First-principles data

Compound, Space group, System, observed, Theory, Remark, Result
monoclinic cesium tetrafluoroarsenate(III), C2, -, -, SCAN, doubtful: it includes the strain energy of another functional's geometry, enthalpy of formation -2.6 eV atom⁻¹
orthorhombic TaNbAl6, Cmmm, -, -, LAK, -, electronic density of states near the Fermi level (within about 0.4 eV) 0.145 states/eV per atom
orthorhombic Au5Al, Pmmn, -, -, rev-vdW-DF2, doubtful: it includes the strain energy of another functional's geometry, enthalpy of formation -0.2 eV atom⁻¹
Ga7AlS8, P3m1, -, -, DFT (LDA), -, CBM effective mass 0.61 mₑ
TaZnCd2In3, C2/m, -, -, MACE-MPA-0 (machine-learned potential), -, enthalpy of formation 0.1 eV atom⁻¹
tetragonal carbon diselenide, P42/mnm, -, -, DFT-HSE06, doubtful, CBM effective mass 0.96 mₑ
monoclinic Pb3Hg2S5, C2/m, -, -, SevenNet-l3i5 (machine-learned potential), -, Voigt–Reuss–Hill shear modulus 17.40 GPa; Young's modulus (Voigt–Reuss–Hill average) 45.81 GPa; ν_VRH 0.317; polycrystalline P-wave velocity 2.903 km/s; isotropic aggregate V_S 1.504 km/s; Debye temperature from elastic constants 170.2 K
orthorhombic Tl2CrFCl3, Immm, -, -, CHGNet 0.3.0 (machine-learned potential), -, lowest zone-centre optic mode frequency (negative when imaginary) 15.16 cm⁻¹
tetragonal HgCoC4N4Se4, I-4, +0.8% (001) biaxial strain, -, DFT-PBEsol, doubtful: it relaxed to a cell whose proportions differ from the given one's by over 8%, hole eff. mass (directional harmonic avg.) 2.089 mₑ; maximum local spin moment 2.253 μ_B; energy relative to the unstrained structure 0.150 meV per atom; avg. in-plane stress (+ = tension) 0.133 GPa
cubic Mg6WO8, Fm-3m, -, -, DFT-r2SCAN, -, ν_VRH 0.227; polycrystalline P-wave velocity 7.423 km/s; isotropic aggregate V_S 4.411 km/s; Debye temperature from elastic constants 671.6 K
triclinic C34H42N6NiS4, P-1, -, "volume = 10.96 Å³/atom (296 K, diffraction)", PET-OMAD-S+D3(BJ) (machine-learned potential), -, cell volume per atom 10 Å3/atom
tetragonal AgAuCdSiS4, I-4, -, -, AM05, doubtful: it includes the strain energy of another functional's geometry, enthalpy of formation -0.3 eV atom⁻¹
SnGe3Si6, R3m, -, -, MACE-MPA-0 (machine-learned potential), -, cell volume per atom 23 Å3/atom
monoclinic Pd2Ni2In2BiSb, Pm, -, -, DFT-r2SCAN, -, electronic density of states near the Fermi level (within about 0.2 eV) 0.488 states/eV per atom
tetragonal CaAu4In2, I4/mmm, -3% (100) biaxial strain, -, LDA+SOC, -, electronic density of states near the Fermi level (within about 0.2 eV) 0.311 states/eV per atom
rhombohedral TaSn2S6, R-3, "+1.5% shear, axes [11-20] and [0001]", -, r²SCAN+rVV10, -, nearest-neighbor distance averaged over all atoms 2.497 angstrom; minimum first-shell coordination distance d_min of Ta 2.469 angstrom; longest Ta–neighbour distance in the first coordination sphere 2.471 angstrom
hexagonal CaMnPH, P63mc, -, -, MACE-MPA-0 (machine-learned potential), not the ground state, lowest zone-centre optic mode frequency (negative when imaginary) 82.55 cm⁻¹
rhombohedral Zr3CO, R-3, -, -, DFT-r2SCAN, -, cell volume per atom 15 Å3/atom
KTP-type RbTiPO5, -, at a pressure of 10 GPa, -, DFT-r2SCAN, -, hole eff. mass (directional harmonic avg.) 1.732 mₑ
W2Mo2CrN5, P-6m2, P3m1 order with 18% unlike pairs, -, DFT-PBEsol, -, calculated VBM–CBM gap 0.0 eV
cubic BF2, Fm-3m, -, -, r²SCAN+rVV10, -, reflectance (589 nm) 4.701 %; refractive index at 589 nm 1.552; extinction coefficient at 589 nm 0.039; refractive index at 193 nm 1.830; extinction coefficient at 193 nm 0.216
cubic Pd3Al, Pm-3m, -, -, DFT-PBEsol, -, cell volume per atom 14 Å3/atom
SnReSe4, P2/m, -, -, rev-vdW-DF2, -, electronic density of states near the Fermi level (within about 0.2 eV) 0.672 states/eV per atom; spin polarization near the Fermi level 17.49 %; maximum local spin moment 0.727 μ_B
V4CrMo, Cmmm, -, -, DFT-PBEsol, without LO-TO splitting, top zone-centre optical mode 311 cm⁻¹